Within r2SCAN, SrP3 [C2/m] (at 1 GPa) is found to have a longest distance from Sr to its first shell of neighbours of 3.466 Å and a change in volume of -1.870 %. Ge8S3Se4Te [P4/mmm] was studied in PET-OMat-S (machine-learned potential), where its volume equals 22.4 Å³ per atom. Ag3GeS4 [Pmn21] (-2% uniaxial strain along [001]) was studied in r2SCAN, where its longest distance from Ge to its first shell of neighbours equals 2.235 Å and its mean transverse strain equals 0.749 %. Within PBEsol, Cr2HfN [Immm] (remark: doubtful) is found to have a density of states within about 0.4 eV of the Fermi level of 0.982 states/eV per atom, a spin polarisation near the Fermi level of 20.95 %, a largest spin moment on one atom of 1.286 μB and an energy relative to the Cmmm order of 143.8 meV/atom. Within HSE06, Al2InB2As5 [P1] (P1-ordered, unlike-pair fraction 63%) is found to have a formation energy of -0.20 eV per atom. Within PET-OMat-S (machine-learned potential), Mg3HgS3Se [Amm2] (on the lattice of Cd3HgS3Se) is found to have a bulk modulus of 34 GPa. Within PBEsol, A-type La2O3 is found to have a bulk modulus of 124 GPa. Experimentally, La2O3 (P-3m1) has a bulk modulus of 113 GPa (powder, high-pressure equation of state). Within SevenNet-l3i5 (machine-learned potential), Mo8Nb2Ta [C2/m] is found to have a bulk modulus of 241 GPa.